First-principles data

At the TPSSh level, C6F8O4 [P-1] shows a calculated minimum direct energy gap of 4.085 eV. At the DD-RSH-CAM level, Ca2MoSeO8 [I-4] (+1.8% shear strain between [110] and [001]) shows a calculated minimum direct energy gap of 7.270 eV. At the HSE06 level, Sr4MgO5 [I4/mmm] shows a calculated minimum direct energy gap of 4.626 eV. According to WC, the rubidium magnesium copper telluride RbMgCuTe$_2$ [#119] has a calculated minimum direct energy gap of 1.597 eV. At the HSE06+D3(BJ) level, C10H24P2O4 [C2/m] (+2% uniaxial strain along [001]) shows a calculated minimum direct energy gap of 5.053 eV. At the HSE03 level, the indium gallium cadmium oxide InGaCdO$_4$ [#160] (on the lattice of InGaZnO4) shows a calculated minimum direct energy gap of 2.439 eV. According to r²SCAN, Mg2ZrSnN4 [P2/m] has a calculated minimum direct energy gap of 2.112 eV. According to LDA (VWN), La2S2Se [R-3m] has a calculated minimum direct energy gap of 2.535 eV. According to HSE06, BiCa$_8$SbTe$_4$Br$_2$ [#21] has a calculated minimum direct energy gap of 1.194 eV and a hole effective mass (harmonic mean over directions) of 0.337 m₀. At the TASK level, Zn$_2$CdSSe$_2$ [#44] shows a calculated minimum direct energy gap of 2.662 eV. At the PBEsol level, Ga$_5$InB$_2$P$_8$ [#160] (remark: doubtful: the gap is so narrow that the bands may be crossed or inverted) shows a calculated minimum direct energy gap of 0.022 eV. According to rVV10, C$_6$H$_4$Br$_2$O$_2$S [#7] (+1% biaxial strain in the (001) plane) has a calculated minimum direct energy gap of 2.764 eV. At the r2SCAN-L level, alpha-WO$_3$ [#130] (+3.6% uniaxial strain along [100]) shows a calculated minimum direct energy gap of 0.897 eV. As measured, unstrained WO3 (P21/c) has a smallest direct gap of 3.5 eV (direct optical gap, photoelectrochemical). At the DD-RSH-CAM level, CS$_2$ [#136] (+0.75% biaxial strain in the (001) plane) shows a calculated minimum direct energy gap of 5.946 eV. At the r2SCANh level, alpha-SnSe [Pnma] shows a calculated minimum direct energy gap of 1.557 eV. Experimentally, SnSe (Pnma) has a smallest direct gap of 1.3 eV (bulk). According to HISS+SOC, HfO2 [Pca21] (+1.12% shear strain between [010] and [001]) has a calculated minimum direct energy gap of 7.261 eV. In the lab, unstrained HfO2 (monoclinic, P21/c) shows a smallest direct gap of 5.61 eV (powder, 300 K, diffuse reflectance).